Computed values

compound, space group, case, functional, remark, result, experiment
WTe2, -, "neutral Te vacancy in a sheet, 36-atom cell", HSE06, -, computed largest E_g near the Fermi energy 1.490 eV; computed HOMO-LUMO gap 1.490 eV, -
SnGeS4, -, sheet, HSE06@PBE, -, computed largest E_g near the Fermi energy 2.304 eV; computed HOMO-LUMO gap 2.304 eV, -
6H-SiC, "P6_3mc, #186", -, WC, -, computed largest E_g near the Fermi energy 1.933 eV; computed HOMO-LUMO gap 1.933 eV, "band gap 3.0 eV (6H, 300 K)"
CaGa4O7 (calcium gallium oxide), "C2/c, #15", "neutral V_O defect (site 4 of 4), 24-atom cell", PBE0@PBE, -, computed largest E_g near the Fermi energy 4.185 eV; computed HOMO-LUMO gap 4.185 eV, -
ordered Sn0.5Ge0.5N, "Ima2, #46", "In_Sn defect, 1 in 8", r2SCAN, -, computed largest E_g near the Fermi energy 0.558 eV; computed HOMO-LUMO gap 0.000 eV, -
MnZn2Te3 (manganese zinc telluride), "Cm, #8", "I_Te defect (next to 2 Mn and 2 Zn), 1 in 18", PBE0, -, computed largest E_g near the Fermi energy 2.052 eV; computed HOMO-LUMO gap 0.940 eV; total magnetic moment per cell 1 μ_B; max. atomic spin moment m_s 4.475 μ_B, -
Sn3GeSi2, P3m1, "neutral Ge-on-Si antisite (next to 4 Sn), 24-atom cell", HSE06, -, computed largest E_g near the Fermi energy 0.384 eV; computed HOMO-LUMO gap 0.384 eV, -
Cd3S2Se, P3m1, -, PBE+D3(BJ), -, computed largest E_g near the Fermi energy 0.632 eV; computed HOMO-LUMO gap 0.632 eV, -
La3Al3N2O6, Cm, "neutral La-on-Al antisite (3-fold site), 28-atom cell", HSE06@PBE, -, computed largest E_g near the Fermi energy 3.822 eV; computed HOMO-LUMO gap 3.822 eV, -
TlScS2 (thallium scandium sulfide), "P6_3/mmc, #194", under +1% of biaxial strain in the (0001) plane, r2SCAN0, -, computed largest E_g near the Fermi energy 2.228 eV; computed HOMO-LUMO gap 2.228 eV, unstrained TlScS2 (P63/mmc): band gap 1.51 eV (optical)
NaInSe2 (sodium indium selenide), "R-3m, #166", -, HSEsol, -, computed largest E_g near the Fermi energy 1.819 eV; computed HOMO-LUMO gap 1.819 eV, -
ordered Mg0.5Zn0.5O, "P3m1, #156", "Fe_Zn defect (site 2 of 3), 11.1% Fe", HSE06, "doubtful: the moment doesn't fit the electron count, so bands are partly filled on this k-mesh", computed largest E_g near the Fermi energy 2.539 eV; computed HOMO-LUMO gap 0.000 eV; total magnetic moment per cell 4.222 μ_B; max. atomic spin moment m_s 3.735 μ_B, "Mg0.5Zn0.5O (alloy): band gap 4.5 eV (film, metastable solid solution)"
KLaTi2O6 (potassium lanthanum titanium oxide), "Amm2, #38", -, LDA, -, computed largest E_g near the Fermi energy 1.856 eV; computed HOMO-LUMO gap 1.856 eV, -
SiO2, P1, "neutral F interstitial, 24-atom cell", PBE0@PBE, -, computed largest E_g near the Fermi energy 4.175 eV; computed HOMO-LUMO gap 3.998 eV; total magnetic moment per cell 1 μ_B; max. atomic spin moment m_s 0.472 μ_B, "undoped SiO2 (amorphous, fused silica): band gap 8.9 eV"
wurtzite GaN, "P6_3mc, #186", "Se_N defect, 1 in 18", PBE, -, computed largest E_g near the Fermi energy 1.643 eV; computed HOMO-LUMO gap 0.000 eV, "undoped GaN (2H, P63mc): band gap 3.4 eV"
ordered Ga0.2Al0.8As, "Imm2, #44", -, HSE06@PBE, -, computed largest E_g near the Fermi energy 2.120 eV; computed HOMO-LUMO gap 2.120 eV, -
ordered AlP0.75As0.25, "Amm2, #38", -, r2SCAN+D3(BJ), -, computed largest E_g near the Fermi energy 1.687 eV; computed HOMO-LUMO gap 1.687 eV, -
ordered AlP0.5Sb0.5, "R3m, #160", -, PBE, -, computed largest E_g near the Fermi energy 0.378 eV; computed HOMO-LUMO gap 0.378 eV, -
ordered GaTe0.25S0.25Se0.5, "P3m1, #156", "Br_S defect, 1 in 4", r2SCAN+D3(BJ)-ATM, "doubtful: the moment doesn't fit the electron count, so bands are partly filled on this k-mesh", computed largest E_g near the Fermi energy 0.565 eV; computed HOMO-LUMO gap 0.000 eV, -
Sn2S3Se, P3m1, -, PBE0@PBE, -, computed largest E_g near the Fermi energy 1.991 eV; computed HOMO-LUMO gap 1.991 eV, -
fluorite-type SrCl2, -, "neutral V_Cl defect, 24-atom cell", PBE+D3(BJ), -, computed largest E_g near the Fermi energy 3.997 eV; computed HOMO-LUMO gap 0.433 eV, undoped SrCl2 (Fm-3m): band gap 7.5 eV (Cl K and L2)
ordered Ge0.25Si0.75O2, "Cmmm, #65", -, r2SCAN, -, computed largest E_g near the Fermi energy 4.912 eV; computed HOMO-LUMO gap 4.912 eV, -
Sn2SeO3, "R-3m, #166", -, HSE06, -, computed largest E_g near the Fermi energy 2.709 eV; computed HOMO-LUMO gap 2.709 eV, -
WSSe, -, "neutral Se-on-S antisite in a sheet, 36-atom cell", HSE06@PBE, -, computed largest E_g near the Fermi energy 2.298 eV; computed HOMO-LUMO gap 2.298 eV, -